First-principles data

SnSi6C in P3m1, neutral Si vacancy (site 2 of 6), 32-atom cell; v2-sregTM; density of states within about 0.4 eV of the Fermi level: 0.205 states/eV per atom
In4P2AsSb in I-4, Se incorporated on the As sublattice, 1 out of 5; MS1 (remark: doubtful: it includes the strain energy of another functional's geometry); substitution energy: -0.11 eV
Sr-Cu-Ag-Zn compound Sr2CuAgZn in Cm; r2SCAN; calculated band gap: 0.00 eV
rhombohedral InSe, freestanding sheet, 2L; PBEsol+D3; calculated band gap: 1.05 eV [measured: InSe (gamma, layered, R3m): optical gap = 1.69 eV (few layers, 3 layers, 300 K, photoluminescence)]
RbO2 in C2/c, (010) surface, 4.5 Å film; TASK; work function: 3.25 eV
BaAu2O2 (barium gold oxide) in I41/amd, neutral vacancy on the Au sublattice, vs. pure elements, 30 atoms/cell; PBEsol; defect formation energy: 0.52 eV
Mg-Ag-In compound Mg9AgIn2 in P4/mmm, neutral vacancy on the Ag sublattice, vs. pure elements, 48 atoms/cell; r2SCAN; defect formation energy: 1.20 eV
Sr2SnBiO6 (strontium tin bismuth oxide) in Fm-3m; PBEsol; volume: 14.7 Å³ per atom